Q: What does PET-OMAD-S (machine-learned potential) give for Hf2TiNb2N5 (I4mm)?
A: The shear modulus (Hill average) is 148.8 GPa, the Young's modulus (Hill average) is 378.0 GPa, the elastic constant C11 is 484.8 GPa, the elastic constant C12 is 248.7 GPa, the elastic constant C13 is 119.2 GPa and the elastic constant C33 is 531.1 GPa.

Q: What does GGA-PBEsol give for AlGa2P3 (P3m1)?
A: The shear modulus (Hill average) is 50.36 GPa, the Young's modulus (Hill average) is 126.2 GPa, the elastic constant C11 is 161.6 GPa, the elastic constant C12 is 51.94 GPa and the elastic constant C13 is 42.27 GPa.

Q: What does GGA-PBE give for alpha-HGaO2?
A: The shear modulus (Hill average) is 72.11 GPa, the Young's modulus (Hill average) is 181.0 GPa, the Poisson's ratio (Hill average) is 0.255, the longitudinal speed of sound in a polycrystal is 6.631 km/s and the transverse speed of sound in a polycrystal is 3.801 km/s.

Task: estimate the GGA-PBEsol result for ZrMoN2 (P-3m1).
Answer: shear modulus (Hill average) 192.6 GPa, Young's modulus (Hill average) 477.0 GPa, elastic constant C11 478.2 GPa, elastic constant C12 180.6 GPa, elastic constant C13 186.3 GPa and elastic constant C33 713.6 GPa

Q: What does MACE-MPA-0 (machine-learned potential) give for ordered Si0.5Sn0.25Ge0.25O2 (Cmm2)?
A: The shear modulus (Hill average) is 144.2 GPa, the Young's modulus (Hill average) is 357.6 GPa, the Poisson's ratio (Hill average) is 0.240, the longitudinal speed of sound in a polycrystal is 8.788 km/s, the transverse speed of sound in a polycrystal is 5.140 km/s and the elastic Debye temperature is 800.6 K.

Task: estimate the LDA result for gray selenium (Se).
Answer: shear modulus (Hill average) 25.27 GPa, Young's modulus (Hill average) 62.41 GPa and Poisson's ratio (Hill average) 0.235
In experiments on it, the shear modulus is 9 GPa, the Young's modulus is 23.4 GPa (trigonal, isotropic value calculated from elastic data) and the Poisson's ratio is 0.27 (trigonal, isotropic value calculated from elastic data).

Q: What does GFN1-xTB (tight binding) give for ordered Si0.5Ge0.5 (P-3m1)?
A: The shear modulus (Hill average) is 37.25 GPa, the Young's modulus (Hill average) is 96.39 GPa, the elastic constant C11 is 133.6 GPa, the elastic constant C12 is 56.05 GPa, the elastic constant C13 is 42.51 GPa and the elastic constant C33 is 152.0 GPa.

Q: What does MACE-MPA-0 (machine-learned potential) give for TaNi3Cu3Ga (Pmmm)?
A: The shear modulus (Hill average) is 56.12 GPa and the Young's modulus (Hill average) is 150.2 GPa.

Task: estimate the PET-MAD-S 1.6 (machine-learned potential) result for ordered Ga0.5Al0.5As (P3m1).
Answer: shear modulus (Hill average) 40.07 GPa, Young's modulus (Hill average) 100.3 GPa, elastic constant C11 126.7 GPa, elastic constant C12 44.73 GPa, elastic constant C13 29.13 GPa and elastic constant C33 146.7 GPa

Q: What does PET-OMat-S (machine-learned potential) give for KHfAsCl2 (P-6m2)?
A: The shear modulus (Hill average) is 8.11 GPa, the Young's modulus (Hill average) is 22.69 GPa, the elastic constant C11 is 57.39 GPa, the elastic constant C12 is 53.50 GPa, the elastic constant C13 is 15.58 GPa and the elastic constant C33 is 58.94 GPa.

Task: estimate the PET-OMat-S (machine-learned potential) result for PtCo5Si3 (Amm2).
Answer: shear modulus (Hill average) 67.62 GPa, Young's modulus (Hill average) 180.9 GPa, Poisson's ratio (Hill average) 0.338, longitudinal speed of sound in a polycrystal 5.596 km/s, transverse speed of sound in a polycrystal 2.770 km/s and elastic Debye temperature 404.1 K

Task: estimate the MACE-MPA-0 (machine-learned potential) result for In2GaSb3 (C222).
Answer: shear modulus (Hill average) 19.83 GPa, Young's modulus (Hill average) 51.67 GPa, highest zone-centre vibration of the computed cell 191.2 cm⁻¹ and energy relative to the I-4m2 order -3.294 meV/atom

Q: What does MACE-MPA-0 (machine-learned potential) give for B2 RuAl?
A: The shear modulus (Hill average) is 120.6 GPa, the Young's modulus (Hill average) is 298.7 GPa, the elastic constant C11 is 354.9 GPa, the elastic constant C12 is 107.8 GPa, the elastic constant C44 is 118.7 GPa and the Poisson's ratio (Hill average) is 0.238.
Measurements on it find a shear modulus of 106 GPa (polycrystal, experimental column of Table 8), a Young's modulus of 267 GPa and a Poisson's ratio of 0.28 (polycrystal, experimental column of Table 8).

Q: What does MACE-MPA-0 (machine-learned potential) give for PdNi3Ge2Si2 (Pm)?
A: The shear modulus (Hill average) is 59.85 GPa and the Young's modulus (Hill average) is 157.0 GPa.

Task: estimate the LDA result for Ga2AlAs2Sb (P3m1).
Answer: shear modulus (Hill average) 38.51 GPa, Young's modulus (Hill average) 96.75 GPa, elastic constant C11 123.1 GPa, elastic constant C12 42.64 GPa, elastic constant C13 32.37 GPa and elastic constant C33 133.9 GPa

Task: estimate the PET-OMat-S (machine-learned potential) result for ZrTa3Si4 (Pm).
Answer: shear modulus (Hill average) 101.9 GPa, Young's modulus (Hill average) 258.6 GPa, Poisson's ratio (Hill average) 0.268, longitudinal speed of sound in a polycrystal 5.746 km/s, transverse speed of sound in a polycrystal 3.234 km/s and elastic Debye temperature 426.1 K